crystal	symmetry	case	lab value	theory	remark	result
ordered Cd0.8Zn0.2Te	Imm2	-4.5% (001) biaxial strain	unstrained Cd0.8Zn0.2Te (alloy, F-43m): band gap 1.57 eV (300 K, optical transmission cut-on)	optB88-vdW	-	calculated minimum direct band gap 0.538 eV
MgSnO2	P4mm	-	-	PBE+D3(BJ)	-	unit-cell parameter a 3.865 angstrom; c lattice constant 4.577 angstrom; ρ_calc 4.250 g/cm^3; average distance from each atom to its closest neighbor 2.055 angstrom
vacancy-ordered layered perovskite Cs3Bi2Br9	-	-	-	PBE+D4	-	electron effective mass 0.38 m_0
MgZn2S2Se	P3m1	-	-	DFT (PBEsol)	-	directional harmonic mean hole mass ⟨1/mh*⟩⁻¹ 0.340 m_0; Voigt–Reuss–Hill shear modulus 24.50 GPa; isotropic Young's modulus in the Voigt–Reuss–Hill (VRH) scheme 65.42 GPa; elastic modulus C11 107.2 GPa; elastic modulus C12 48.65 GPa
Fe3CoPt3Ni5	Pmm2	-0.75% (001) biaxial strain	-	DFT (PBE)	-	DOS near EF (about ±0.4 eV) 0.877 states/eV per atom; spin polarisation in the vicinity of the Fermi level -52.80 %; max. atomic spin moment ms 2.993 μ_B; strain energy Es 1.273 meV atom⁻¹; average of the two in-plane principal stresses (tension taken as positive) -2.068 GPa
IrAl3	P-6m2	-	-	r2SCAN+rVV10	doubtful	average Fermi velocity 5.695 10⁵ m/s
Na2CoMo2O8	P-1	-	-	PBE+U	-	atomic volume 12.4 Å³ per atom
GaP	R-3m	at 12 GPa	GaP (F-43m) at ambient pressure: volume 20.24 Å³/atom (diffraction)	DFT-LDA	-	atomic volume 17.6 Å³ per atom
WAs2	C2/m	with the lattice vectors of NbAs2	-	DFT (PBE)	-	DOS near EF (about ±0.2 eV) 0.492 states/eV per atom
TiV2NbO8	Cmm2	-	-	SCAN	doubtful: it includes the strain energy of another functional's geometry	formation enthalpy -2.89 eV atom⁻¹
Hf2TiTaN4	P2/m	-	-	MACE-MPA-0 (machine-learned potential)	without LO-TO splitting	ω_max(Γ) 506 cm^-1
SnRuAs2	R3m	P = 2 GPa	-	DFT (PBE)	-	DOS near EF (about ±0.2 eV) 0.623 states/eV per atom; average Fermi velocity 4.610 10⁵ m/s
In3O4Br	P4/mmm	P = 16 GPa	-	r2SCAN+rVV10	doubtful	DOS near EF (about ±0.2 eV) 0.230 states/eV per atom
Sn4CuAu3	P-3m1	-1% (0001) biaxial strain	-	PW91	doubtful: it includes the strain energy of another functional's geometry	strain energy Es 2.788 meV atom⁻¹
CoPdNi2Si8	Cm	+0.8% (010) biaxial strain	-	r2SCAN meta-GGA	-	unit-cell parameter a 12.88 angstrom; b lattice parameter 3.801 angstrom; c lattice constant 6.751 angstrom; ρ_calc 5.166 g/cm^3; average distance from each atom to its closest neighbor 2.327 angstrom; minimum distance from Si to its nearest neighbors 2.303 angstrom
PtPd2CoSi4	Pm	-	-	DFT (PBE)	-	ρ_calc 8.443 g/cm^3; average distance from each atom to its closest neighbor 2.370 angstrom; unit-cell parameter a 5.489 angstrom; b lattice parameter 3.447 angstrom; c lattice constant 6.020 angstrom; β angle of the conventional unit cell 90.33 degrees
Au3Cu5In8	P-3m1	-	-	SevenNet-0 (machine-learned potential)	without LO-TO splitting	ω_max(Γ) 214 cm^-1
Sn2Si4C5Ge	P3m1	+1.5% biaxial strain in the (0001) plane	-	DFT (PBE)	-	DOS near EF (about ±0.4 eV) 0.096 states/eV per atom; strain energy Es 5.251 meV atom⁻¹; average of the two in-plane principal stresses (tension taken as positive) 4.332 GPa
BaNb4V2O16	Amm2	-	-	PBE+U	-	max. atomic spin moment ms 0.000 μ_B
AlTaO4	P-1	P-1 configuration, 71% heteroatomic pairs	-	MACE-MPA-0 (machine-learned potential)	-	formation enthalpy -3.10 eV atom⁻¹
YCrO3	Pm-3m	-	YCrO3 (Pnma): density 5780 kg/m³, or 5.78 g/cm³	DFT (PBEsol)	not the ground state	ρ_calc 5.837 g/cm^3; average distance from each atom to its closest neighbor 2.043 angstrom; unit-cell parameter a 3.774 angstrom; average distance from the Cr site to its 6 nearest neighbors 1.887 angstrom
MoSiC2	R3m	-	-	optB88-vdW	doubtful: it includes the strain energy of another functional's geometry	formation enthalpy 0.22 eV atom⁻¹
AgCuAl6	P4/mmm	+0.8% biaxial strain in the (001) plane	-	DFT (PBE)	-	DOS near EF (about ±0.2 eV) 0.357 states/eV per atom
BaCa7Zn4S12	Pm	with the lattice vectors of BaSr7Zn4S12	-	DFT (PBE)	-	calculated minimum direct band gap 2.332 eV